Computed values

| Formula | Space group | System | Theory | Remark | Result | observed |
|---|---|---|---|---|---|---|
| Zr3CN | R3c | - | DFT (PBE) | - | D(E) averaged from about 0.2 eV below to about 0.2 eV above E_F 0.737 states/eV per atom | - |
| ordered Sc0.5In0.5N | R-3m | - | HSEsol+SOC | - | theoretical minimum direct band gap 3.409 eV | - |
| GeGa2Sb2Te7 | P3m1 | - | DFT (PBE) | - | D(E) averaged from about 0.4 eV below to about 0.4 eV above E_F 0.350 states/eV per atom | - |
| ZnIn | Pm-3m | - | WC | - | D(E) averaged from about 0.2 eV below to about 0.2 eV above E_F 0.404 states/eV per atom; average Fermi velocity 15.40 10⁵ m/s; elastic tensor component C11 49.27 GPa; elastic tensor component C12 56.14 GPa; elastic tensor component C44 2.68 GPa | - |
| CdI2-type HfS2 | - | -2% (0001) biaxial strain | PET-MAD-S 1.6+D3(BJ) (machine-learned potential) | - | lowest ω_opt(Γ) (< 0 if imaginary) 171.1 cm-1 | - |
| ordered KPbP0.5Sb0.5 | P3m1 | in the K2Sn2PSb lattice | PET-MAD-S 1.6 (machine-learned potential) | - | polycrystalline shear modulus in the Voigt-Reuss-Hill approximation 16.56 GPa; isotropic Young's modulus in the Voigt–Reuss–Hill (VRH) scheme 41.91 GPa; elastic tensor component C11 53.50 GPa; elastic tensor component C12 20.76 GPa; elastic tensor component C13 19.60 GPa; elastic tensor component C33 42.96 GPa | - |
| Nb3Se2S4 | - | sheet | DFT (PBEsol) | - | D(E) averaged from about 0.2 eV below to about 0.2 eV above E_F 0.883 states/eV per atom | - |
| ScCl3 | R-3 | +4.5% (0001) biaxial strain | PBE+D3(BJ) | doubtful | directionally averaged hole effective mass (harmonic mean) 1.354 m_e; strain energy 17.55 meV per atom | - |
| Sc4Al3N7 | R-3m | R-3m ordering, 43% unlike pairs | DFT (r2SCAN) | - | theoretical density 4.222 g/cm³; nearest-neighbor distance averaged over all atoms 2.137 angstrom; lattice parameter a 3.062 angstrom; cell length c 52.15 angstrom | - |
| Mg2TiGeO6 | R3 | -0.8% (10-10) biaxial strain | rigid-ion Morse (force field) | - | volume per atom 10.1 Å3/atom | - |
| ZrAu2 | I4/mmm | - | PET-OMAD-S (machine-learned potential) | - | enthalpy of formation -0.64 eV per atom | - |
| Mo3VS2Te6 | Pmm2 | -1.5% biaxial strain in the (010) plane | rev-vdW-DF2 | - | mean in-plane stress σ_∥ (positive = tensile) -2.210 GPa | - |
| NaSb | P21/c | - | DFT (PBEsol) | - | incompressibility 22 GPa | - |
| Pb2NiWO6 | Fm-3m | -1% uniaxial strain along [001] | MACE-MPA-0 (machine-learned potential) | - | strain energy 0.669 meV per atom; tension-positive uniaxial stress -1.656 GPa | - |
| Ba3ZrTi2O9 | Pmm2 | - | DFT (r2SCAN) | - | volume per atom 13.7 Å3/atom | - |
| ordered Cd0.5Zn0.5GeO3 | R3 | - | HSE06@PBE | - | theoretical band-gap energy 3.26 eV | - |
| ZnSiO3 ilmenite | - | - | HSE06@PBE | - | theoretical minimum direct band gap 5.614 eV | - |
| Co3PdMn2 | P3m1 | - | DFT (PBE) | doubtful: the cell isn't fully relaxed | net magnetization 0.96 μB per atom | - |
| h-BN | P63/mmc | uniaxial ε_[1-100] = +1.5%, ε_⊥ = 0 | GFN1-xTB (tight binding) | - | m_e* 0.72 m_e | - |
| MoSeTe | P-3m1 | - | DFT (LDA) | - | directionally averaged hole effective mass (harmonic mean) 1.217 m_e | - |
| HfSnS3O | Cm | +3.6% [010] uniaxial strain | DFT (PBEsol) | - | theoretical minimum direct band gap 0.400 eV | - |
| GaAlO3 | Cm | - | DFT (PBE) | - | volume per atom 10.3 Å3/atom | - |
| ordered GaP0.2As0.8 | I-4 | - | PBE+D3(BJ) | - | directionally averaged hole effective mass (harmonic mean) 0.075 m_e | - |
| CsAgMgSe2 | P-4m2 | - | DFT (PBEsol) | - | m_e* 0.12 m_e | - |
| PbVO3 | Pm-3m | in the PbSbO3 lattice | DFT (LDA) | - | D(E) averaged from about 0.2 eV below to about 0.2 eV above E_F 0.495 states/eV per atom; electron spin polarization in an energy window around E_F 85.60 %; maximum local spin moment 0.909 μB | - |
| GaBP2 | P3m1 | +1% (0001) biaxial strain | HSE06@PBE | - | theoretical band-gap energy 1.13 eV | - |
| ordered Mg0.5Zn0.5O | P4/mmm | +1% [100] uniaxial strain | DFT (PBE) | - | volume per atom 10.1 Å3/atom | - |
| K6ZnS4 | P63mc | - | DFT (r2SCAN) | doubtful | directionally averaged hole effective mass (harmonic mean) 1.566 m_e | - |
| Nb3VSe8 | P3m1 | - | RPBE | - | theoretical band-gap energy 0.00 eV | - |
| ZnGeN2 | R3m | in the ZnSiN2 lattice | PBE+D3(BJ) | without LO-TO splitting | top zone-centre optical mode 849 cm-1 | unstrained ZnGeN2 (Pna21): highest zone-centre phonon = 785.9 cm⁻¹ (single crystal, polarized micro-Raman) |
| Zr2Ta3 | R-3m | - | PET-OMat-S (machine-learned potential) | - | polycrystalline shear modulus in the Voigt-Reuss-Hill approximation 17.46 GPa; isotropic Young's modulus in the Voigt–Reuss–Hill (VRH) scheme 50.20 GPa; elastic tensor component C11 164.3 GPa; elastic tensor component C12 123.1 GPa; elastic tensor component C13 112.9 GPa; elastic tensor component C33 173.1 GPa | - |
| NbMo3N4 | P2/m | - | DFT (LDA) | doubtful: it includes the strain energy of another functional's geometry | enthalpy of formation -0.98 eV per atom | - |